DFT results

Calculations on LiSc2NbO6 (R3) (+4.5% biaxial strain in the (0001) plane, other dimensions held) with r²SCAN (remark: without LO-TO splitting) yield a top optical phonon of 694 cm-1.
With GGA-PBEsol, we obtain for Hg2Mg2STe2Se (Amm2) (on the lattice of Cd2Mg2STe2Se) (remark: without LO-TO splitting) a top optical phonon of 321 cm-1.
With LDA, we obtain for cubic intermetallic CuAuSn (F$\bar{4}$3m, #216) (remark: without LO-TO splitting) a top optical phonon of 197 cm-1.
With MACE-MPA-0 (machine-learned potential), we obtain for cubic intermetallic HfCo$_{2}$Ga (Fm$\bar{3}$m, #225) (-3% strain along the [111] axis, no transverse cell relaxation) (remark: without LO-TO splitting) a top optical phonon of 240 cm-1.
Calculations on tetragonal LaRh$_{2}$AsP (I4mm, #107) with SevenNet-0 (machine-learned potential) (remark: doubtful: it relaxed to a cell whose proportions differ from the given one's by over 8%; without LO-TO splitting) yield a top optical phonon of 288 cm-1.
With r²SCAN, we obtain for rhombohedral Ba$_{2}$SrH$_{3}$O$_{3}$Br$_{3}$ (R3, #146) (remark: doubtful: differences from other cells or methods may come from unequal k-meshes, smearings or other settings; without LO-TO splitting) a top optical phonon of 3738 cm-1.
With GGA-PBEsol, we obtain for TaMo5Rh2 (P-4m2) (remark: without LO-TO splitting) a top optical phonon of 297 cm-1.
With GGA-PBEsol, we obtain for SrTiF6 (R-3m) (remark: without LO-TO splitting) a top optical phonon of 619 cm-1.
With PET-OMAD-S (machine-learned potential), we obtain for Ir2Rh2Cu (Cm) (at 5 GPa) (remark: without LO-TO splitting) a top optical phonon of 237 cm-1.
Calculations on monoclinic MgV$_{2}$O$_{6}$ (magnesium metavanadate) (C2/m, #12) (+0.8% equibiaxial strain in (001)) with GGA-PBEsol (remark: doubtful: this method may have relaxed the cell to another structure than the given one; without LO-TO splitting) yield a top optical phonon of 1001 cm-1. Experiment gives unstrained MgV2O6 (C2/m) a highest zone-centre phonon of 925 cm⁻¹ (powder, Raman).
With SOGGA, we obtain for orthorhombic rubidium platinum selenide Rb$_{2}$PtSe$_{2}$ (Immm, #71) (+1.2% equibiaxial strain in (100)) (remark: without LO-TO splitting) a top optical phonon of 224 cm-1.
With GGA-PBEsol, we obtain for chalcostibite copper antimony disulphide (-0.5% equibiaxial strain in (001)) (remark: without LO-TO splitting) a top optical phonon of 346 cm-1. Measurements on CuSbS2 (chalcostibite, Pnma) find a highest zone-centre phonon of 335 cm⁻¹ (film, Raman).
With r²SCAN, we obtain for orthorhombic strontium beryllium antimonide Sr$_{2}$BeSb$_{2}$ (Cmc2$_{1}$, #36) (remark: without LO-TO splitting) a top optical phonon of 485 cm-1.
With GFN1-xTB (tight binding), we obtain for In4PAs2Sb (R3m) (remark: without LO-TO splitting) a top optical phonon of 326 cm-1.
Calculations on hexagonal intermetallic Ca$_{3}$Al (P$\bar{6}$m2, #187) with GGA-PBEsol (remark: without LO-TO splitting) yield a top optical phonon of 236 cm-1.
Calculations on trigonal thallium cadmium rhodium fluoride TlCdRhF$_{6}$ (P312, #149) with HSE (remark: without LO-TO splitting) yield a top optical phonon of 519 cm-1.